Q: What does r2SCAN give for RbKPdBr₄ (Pmmm) (external pressure of 1.5 GPa)?
A: The volume per atom is 32.6 A^3/atom.

Task: estimate the r2SCAN result for IrSbTe (Pca2₁).
Answer: volume per atom 22.3 A^3/atom

Task: estimate the r2SCAN result for NaLi2Bi (Immm).
Answer: volume per atom 21.1 A^3/atom

Task: estimate the PET-OMat-S (machine-learned potential) result for Nd₂AuZnSi₂ (P6̄m2) (external pressure of 2 GPa).
Answer: volume per atom 21.5 A^3/atom

Q: What does PBEsol give for zinc-blende InSb (F-43m) (-2% uniaxial strain along [110])?
A: The volume per atom is 34.3 A^3/atom.
Experimentally, unstrained InSb (F-43m) has a volume of 33.98 Å³/atom (diffraction).

Task: estimate the HISS result for LaCu2GeSi (I4mm).
Answer: volume per atom 17.6 A^3/atom

Q: What does r2SCAN give for La₂IrAg (R3m)?
A: The volume per atom is 29.1 A^3/atom.

Task: estimate the PBEsol result for ordered Mg₀.₄Zn₀.₂Cd₀.₄S₀.₄Te₀.₆ (Cm).
Answer: volume per atom 28.1 A^3/atom

Q: What does r2SCAN+rVV10 give for CuAu₂Zn (P4mm)?
A: The volume per atom is 15.0 A^3/atom.

Task: estimate the LDA result for LiBiTe₂ (R3̄m).
Answer: volume per atom 27.6 A^3/atom

Task: estimate the PET-OMAD-S (machine-learned potential) result for K2LiScI2Br4 (I4/m).
Answer: volume per atom 30.9 A^3/atom

Q: What does HSE06 give for Ba2Ta2Se2OF2 (I4/mmm)?
A: The volume per atom is 19.4 A^3/atom.